With r2SCAN, we obtain for NbCo4Al (F-43m) (+1.5% uniaxial strain along [001]) a volume of 11.9 Å³/atom.

Calculations on intermetallic RhAl₂In (I4̄m2, tetragonal) with PBEsol yield a volume of 15.9 Å³/atom.

With rigid-ion Morse (force field), we obtain for ordered Zr₀.₅Ti₀.₅SiO₄ (C222, orthorhombic) a volume of 10.9 Å³/atom.

Calculations on rubidium gold telluride (RbAu₃Te₂) (P3̄m1, trigonal) with HSE06 yield a volume of 36.3 Å³/atom.

Calculations on chromium cadmium aluminum fluoride (CrCdAlF₆) (P312, trigonal) with PBEsol (remark: doubtful: it relaxed to a cell whose proportions differ from the given one's by over 8%) yield a volume of 14.6 Å³/atom.

Calculations on calcium tantalum oxide (CaTa₂O₆) (C2/m, monoclinic) with PET-OMAD-S (machine-learned potential) yield a volume of 13.7 Å³/atom. In the lab, CaTa2O6 (Pnma) shows a volume of 12.41 Å³/atom (diffraction).

With PET-MAD-S 1.6 (machine-learned potential), we obtain for K2BaMgP2 (P-4m2) a volume of 32.7 Å³/atom.

With HSE12, we obtain for ordered Rb₀.₅Na₀.₅Ag₂AuS₂ (C2/m, monoclinic) a volume of 29.2 Å³/atom.

Calculations on GaAl₃N₃As (P3m1, trigonal) (under biaxial strain of -2.4% in the (0001) plane) with HSE06 yield a volume of 12.6 Å³/atom.

Calculations on silver indium selenide (AgInSe₂) (R3̄m, rhombohedral) (under biaxial strain of +1.5% in the (112̄0) plane) with MACE-MPA-0 (machine-learned potential) yield a volume of 23.5 Å³/atom. When unstrained AgInSe2 (I-42d) is measured, the volume is 27.27 Å³/atom (diffraction).

With vdW-DF-cx, we obtain for intermetallic TaNbMn (Imma, orthorhombic) a volume of 15.7 Å³/atom.

With LDA, we obtain for 1T-TiTe2 (P-3m1) a volume of 24.6 Å³/atom. In experiments on it, the volume is 26.76 Å³/atom (diffraction).

Calculations on L10 TaIr with HSE06 yield a volume of 15.7 Å³/atom. Measurements on TaIr (Pmma) find a volume of 15.47 Å³/atom (diffraction).

Calculations on ordered TiNbSe₀.₇₅S₀.₂₅ (I4mm, tetragonal) with rVV10 yield a volume of 18.8 Å³/atom.

Calculations on ordered Hf₀.₅Zr₁.₅P (I4mm, tetragonal) with PET-OMAD-S (machine-learned potential) yield a volume of 17.8 Å³/atom.

With Stillinger-Weber (force field), we obtain for HgZn3S2Te2 (P3m1) a volume of 25.1 Å³/atom.

With SevenNet-l3i5 (machine-learned potential), we obtain for strontium gallium oxide (Sr₃GaO) (Pm3̄m, cubic) a volume of 27.6 Å³/atom.

With r²SCAN+rVV10, we obtain for Cr3Si-type V₃Ge (uniaxially strained by +2.4% along [110]) a volume of 13.3 Å³/atom. Experimentally, unstrained V3Ge (Pm-3n) has a volume of 13.61 Å³/atom (diffraction).

Calculations on ordered Si₀.₆₂₅Ge₀.₃₇₅ (P4̄3m, cubic) with PBEsol yield a volume of 20.9 Å³/atom.

With r2SCAN, we obtain for Ca2LaLu (P4mm) a volume of 38.0 Å³/atom.

Calculations on ramsdellite TiO2 (Pnma) (at 10 GPa) with HSE06 yield a volume of 10.3 Å³/atom. In experiments on TiO2 (Pnma) at ambient pressure, the volume is 11.43 Å³/atom (diffraction).

With PBEsol, we obtain for LiGeP (P3m1, trigonal) a volume of 18.6 Å³/atom.

Calculations on MgSiO₃ (R32, rhombohedral) with PBEsol yield a volume of 8.7 Å³/atom. In experiments on MgSiO3 (Pbca), the volume is 10.42 Å³/atom (diffraction).

With LDA, we obtain for Ni2CuAl (Pmmm) a volume of 10.8 Å³/atom.

Calculations on lanthanum oxide (LaO) (I4̄3m, cubic) with r2SCAN yield a volume of 26.1 Å³/atom.

With r2SCAN, we obtain for intermetallic RhNiCu₂ (Fm3̄m, cubic) a volume of 12.0 Å³/atom.

With PET-OMat-S (machine-learned potential), we obtain for Ca₄N₂HI (R3̄m, rhombohedral) a volume of 19.6 Å³/atom.

With r2SCAN, we obtain for In₃Al₂N₂P₃ (R3m, rhombohedral) (uniaxially strained by -1.2% along [11̄00]) a volume of 19.2 Å³/atom.

With PBEsol, we obtain for Na3SeF (Pm-3m) a volume of 18.1 Å³/atom.

With PET-OMat-S (machine-learned potential), we obtain for NaLi₂AsBr₆ (R3̄, rhombohedral) a volume of 28.2 Å³/atom.

Calculations on gold tin antimonide (AuSnSb₂) (Cmmm, orthorhombic) with r2SCAN yield a volume of 25.8 Å³/atom.

With PET-MAD-S 1.6 (machine-learned potential), we obtain for copper oxide (CuO) (P4₂/mmc, tetragonal) a volume of 10.7 Å³/atom. Experiment gives CuO (C2/c) a volume of 10.11 Å³/atom (diffraction).